PBEsol predicts that GeNi$_3$PtSi$_3$ [Pm, No. 6] (+1% uniaxial strain along [100]) has a mean atomic volume of 13.0 Å3/atom.

MACE-MPA-0 (machine-learned potential) predicts that CuGaO$_2$ [Cmc2$_1$, No. 36] (at 2.5 GPa) has a mean atomic volume of 12.0 Å3/atom. In experiments on CuGaO2 (R-3m) at ambient pressure, the volume is 11.32 Å³/atom (diffraction).

PET-OMat-S (machine-learned potential) gives Cd$_3$NZn [Pm$\bar{3}$m, No. 221] a mean atomic volume of 20.0 Å3/atom.

r2SCAN predicts that B1 CdS has a mean atomic volume of 20.4 Å3/atom. In experiments on CdS (F-43m), the volume is 24.81 Å³/atom (diffraction).

PBEsol gives Pb2FeN2 [I4/mmm] (remark: not the ground state) a mean atomic volume of 16.8 Å3/atom.

PBE+D3(BJ) gives matlockite-type BiIO a mean atomic volume of 24.3 Å3/atom. As measured, it has a volume of 24.16 Å³/atom (diffraction).

PBE gives sellaite (F$_2$Mg) (started as rutile) a mean atomic volume of 11.4 Å3/atom. When F2Mg (P42/mnm) is measured, the volume is 10.73 Å³/atom (diffraction).

PET-OMAD-S+D3(BJ) (machine-learned potential) gives AlAs$_4$Ga$_5$P$_2$ [R3, No. 146] (at 6 GPa) a mean atomic volume of 19.8 Å3/atom.